Within PBE+D3(BJ), ZrPtS2Se2 (space group C2/m, #12) is found to have a shortest Se–neighbor distance in the first coordination shell of 2.557 Å and a first-shell Se bond distance (max.) of 2.686 Å. ordered Sn0.2Si0.8C (space group I-4, #82) was studied in PET-MAD-S 1.6 (machine-learned potential), where its stiffness matrix element C44 equals 207.8 GPa, its Poisson's ratio (Voigt–Reuss–Hill average) equals 0.178, its empirically predicted hardness HV equals 24.00 GPa, its longitudinal acoustic velocity (polycrystalline average) equals 9.764 km s⁻¹, its polycrystalline transverse sound velocity equals 6.112 km s⁻¹ and its Debye temperature derived from elastic moduli equals 891.5 K. Within r2SCAN, AuCu5Sn4Bi2 (space group Cm, #8) ((001) plane strained biaxially by -2.25%) (remark: doubtful) is found to have a ΔE vs. the undeformed cell of 10.63 meV atom⁻¹. Within LDA, sodium metagermanate (space group Cmc21, #36) (5 GPa) is found to have a cell volume per atom of 12.2 A^3/atom. Experimentally, Na2GeO3 (Cmc21) at ambient pressure has a volume of 13.78 Å³/atom (diffraction). Within PET-OMAD-S (machine-learned potential), Cs2AgGaF6 (space group Fm-3m) is found to have a longitudinal acoustic velocity (polycrystalline average) of 3.513 km s⁻¹, a polycrystalline transverse sound velocity of 1.599 km s⁻¹ and a Debye temperature derived from elastic moduli of 209.8 K. ordered Cd0.5Hg0.5BrI (space group P-4m2, #115) (under uniaxial strain of +1% in the [110] direction) was studied in PBE+D3, where its calculated bandgap energy equals 1.18 eV. Within WC, lithium bromide (space group P63/mmc, #194) is found to have a calculated bandgap energy of 4.61 eV. In the lab, LiBr (Fm-3m) shows a band gap of 7.6 eV. Within LDA, ScBi3O6 (space group R3, #146) (remark: doubtful) is found to have a harmonic mean of the directional hole effective masses of 1.438 m0.